Calculated properties

chromium antimony trisulfide in R-3
functional: r²SCAN+rVV10
density ρ: 4.09 g/cc
cohesive energy Ec: 3.77 eV per atom

Mo6Co5Si7 in Cmcm
functional: r²SCAN
modulus of elasticity in shear: 151.3 GPa
Young's modulus (Y): 383 GPa

CoThCl6 in C2/c
functional: r²SCAN+U+rVV10
formation energy per atom: -1.94 eV per atom

Sc4BN5 in P21/c
functional: r²SCAN
magnetization M: 0.00 μB/atom

WSi3 in Pm-3n
functional: r²SCAN
density ρ: 8.13 g/cc
E_compound − E_competing phases: 481 meV per atom
cohesive energy Ec: 5.25 eV per atom
DOS at EF: 0.41 per eV per atom

Sc3TiMnP5 in P-3m1
functional: r²SCAN+rVV10
magnetization M: 0.00 μB/atom

Cu2Hf2O5 in C2/c
functional: r²SCAN
volume per atom: 13.4 A^3/atom

beryllium fluoride in I-42d
functional: r²SCAN
volume per atom: 12.5 A^3/atom
experimental value: BeF2 (P6222): volume = 12.43 Å³/atom (diffraction)

AgCd2FeTe4 in I-42m, transition: Néel
functional: HSE06 fit to orders
θCW (HSE06, fit to magnetic configurations): -379 K

CHPNF5 in Pnma
functional: HSE06+D3
formation energy per atom: -1.73 eV per atom

HfTi2 (11-20) surface in P6/mmm
functional: r²SCAN
specific surface energy: 2.11 J m-2

Sn3Se7 in P1
functional: r²SCAN+rVV10
density ρ: 5.58 g/cc
E_compound − E_competing phases: 9 meV per atom
cohesive energy Ec: 3.32 eV per atom

Ba5Bi2O2 in P4/mmm
functional: r²SCAN+rVV10
incompressibility: 40 GPa

Lu2SnO4 in P212121
functional: r²SCAN+rVV10
magnetization M: 0.00 μB/atom

lithium iron(III) oxide in Pna21
functional: r²SCAN+U
incompressibility: 88 GPa
experimental value: LiFeO2 (disordered rock salt, Fm-3m): bulk modulus = 152.8 GPa (300 K, synchrotron powder XRD)

lithium nickel oxide in I41/a
functional: HSE
theoretical band-gap energy: 2.68 eV
experimental value: LiNiO2 (R-3m): band gap = 0.4 eV (powder)